Formula & Symmetry & System & experiment & Theory & Remark & Average volume per atom [Å3/atom] \\
\hline
CoCu$_{5}$Ni$_{2}$ & I4/mmm, No. 139 & - & - & PBEsol & - & 10.9 \\
VWMoMn & P4$_{2}$/mmc, No. 131 & +0.5% uniaxial strain along [001] & - & MACE-MPA-0 (machine-learned potential) & - & 14.4 \\
BaFeIrO$_{6}$ & P312, No. 149 & at 1.5 GPa & - & r²SCAN & doubtful & 14.0 \\
Au$_{5}$Cu$_{3}$ & I4mm, No. 107 & - & - & PET-MAD-S 1.6 (machine-learned potential) & - & 15.5 \\
Cu4Zn2SiGeSe6Te2 & Pm & - & - & GAM & - & 25.0 \\
NbO & P4/nmm & - & NbO (Pm-3m): volume 12.44 Å³/atom (diffraction) & PBEsol & - & 11.4 \\
Pd$_{2}$CuGa & P4/mmm, No. 123 & -0.8% biaxial strain in the (001) plane & - & PET-OMat-S (machine-learned potential) & - & 14.1 \\
Cu$_{2}$InGaS$_{4}$ & I$\bar{4}$2m, No. 121 & at 6 GPa & - & HSE06 & - & 18.8 \\
RhCo4Ga5 & P4/mmm & +1% uniaxial strain along [001] & - & r²SCAN & doubtful & 12.0 \\
CaMgTi$_{2}$O$_{6}$ & Pmn2$_{1}$, No. 31 & - & - & rigid-ion Morse (force field) & - & 10.7 \\
Pb$_{4}$CdS$_{2}$Te$_{3}$ & Cm, No. 8 & - & - & PET-MAD-S 1.6 (machine-learned potential) & - & 30.8 \\
Ca$_{3}$ZnO & Pm$\bar{3}$m, No. 221 & - & - & LDA & - & 21.1 \\